Simulation summary

AlB₂N₃ (C2/m, monoclinic), at 0.5 GPa by rev-vdW-DF2 (remark: doubtful) → hole effective mass m_h* harmonically averaged over directions 1.028 m₀
PdNiSrSi (R3m, rhombohedral) by DFT (r2SCAN) → density of electronic states g(E) within roughly 0.2 eV on either side of the Fermi level 0.528 states/eV per atom, mean Fermi velocity ⟨v_F⟩ 6.069 10⁵ m/s
BiAs₇S₁₂ (Pm, monoclinic), +1.6% biaxial strain in the (010) plane, other dimensions held by r2SCAN+D3(BJ) → E_strained − E_unstrained 1.504 meV/atom, mean in-plane stress σ_∥ (positive = tensile) 0.638 GPa
GaHgBr₄ (P-1, triclinic), +3% biaxial strain in the (001) plane by GW (G0W0 from PBE) → calculated E_g 4.2 eV
MgV2O5 (Cmcm), +2.4% uniaxial strain along [001] by vdW-DF-cx → maximum site-projected spin moment 0.991 μ_B
Rh3IrAl4 (P4/mmm), at 2.5 GPa by HSE12s → density of electronic states g(E) within roughly 0.2 eV on either side of the Fermi level 0.161 states/eV per atom
C₂H₈ClN₅O (P-1, triclinic), -4.5% uniaxial strain along [001], other dimensions held by DFT (LDA) (remark: doubtful) → electron band mass 5.65 m₀
Sn₃MgO₄ (P4mm, tetragonal) by r2SCAN0 → calculated E_g 1.5 eV
Zr2AuGa3 (R-3m), +2.4% biaxial strain in the (11-20) plane by PET-MAD-S 1.6 (machine-learned potential) → E_strained − E_unstrained 16.27 meV/atom, mean in-plane stress σ_∥ (positive = tensile) 6.020 GPa
BiYNa₂Te₄ (P2/m, monoclinic) by DFT (PBEsol) → formation enthalpy -0.9 eV/atom
WMoIrCu (Pmm2), +2% uniaxial strain along [010] by DFT (PBEsol) → density of electronic states g(E) within roughly 0.2 eV on either side of the Fermi level 0.676 states/eV per atom, mean Fermi velocity ⟨v_F⟩ 4.066 10⁵ m/s, E_strained − E_unstrained 7.543 meV/atom, uniaxial tensile stress (negative in compression) 8.553 GPa
GaInMgSiO₆ (R3, rhombohedral) by HSE12s → calculated minimum vertical band gap 5.251 eV, hole effective mass m_h* harmonically averaged over directions 1.666 m₀
WMnFeGa (P-43m) by TPSS (remark: doubtful: it includes the strain energy of another functional's geometry) → energy relative to the F-43m ordering 34.27 meV/atom
B4PBiSb2 (Pmm2) by PET-MAD-S 1.6 (machine-learned potential) (remark: without LO-TO splitting) → highest-frequency Γ mode without LO–TO splitting 685 cm⁻¹
InGaS3 (P61), -3% uniaxial strain along [0001] by hybrid DFT (HSE06) → calculated E_g 3.3 eV [experimental value: unstrained InGaS3 (P61): band gap = 2.73 eV (imaging spectroscopic ellipsometry)]
MnLaSiN (P4/nmm, tetragonal), -3.6% uniaxial strain along [001], other dimensions held by DFT (PBEsol) → magnetization M 0.3 μ_B/atom
TiNb₂N₃ (Immm, orthorhombic), -1.5% biaxial strain in the (100) plane by DFT (r2SCAN) → calculated E_g 0.0 eV
PtSn₂VSe₈ (P3m1, trigonal), -0.8% uniaxial strain along [0001] by hybrid DFT (HSE06) → magnetization M 0.1 μ_B/atom
GaNbTiHf (P4mm, tetragonal) by DFT (PBEsol) → density of electronic states g(E) within roughly 0.2 eV on either side of the Fermi level 0.994 states/eV per atom, mean Fermi velocity ⟨v_F⟩ 3.410 10⁵ m/s, shear modulus (VRH average) 47.44 GPa, VRH-averaged elastic modulus E 127.1 GPa, elastic constant C11 173.0 GPa, elastic constant C12 130.7 GPa
Sn₄Ni₄Y₃ (Immm, orthorhombic) by DFT (PBEsol) → lowest zone-center optical phonon frequency (negative if imaginary) 56.89 cm⁻¹
TlHg₂La (Fm-3m, cubic) by BLYP (remark: doubtful) → density of electronic states g(E) within roughly 0.2 eV on either side of the Fermi level 0.481 states/eV per atom
AlRh₃Gd₂ (R-3m, rhombohedral) by DFT (r2SCAN) → elastic constant C13 97.32 GPa, elastic constant C33 237.9 GPa, elastic constant C44 27.69 GPa, maximum site-projected spin moment 7.070 μ_B, Poisson's ratio (Voigt–Reuss–Hill average) 0.339, longitudinal sound velocity v_l (polycrystalline) 4.455 km s⁻¹
CrZr2NbN4 (I-4m2), no spin by DFT (PBEsol) → cell volume per atom 11 Å³ per atom
Pb₂InLiO₆ (P-31m, trigonal) by DFT (r2SCAN) → cell volume per atom 13 Å³ per atom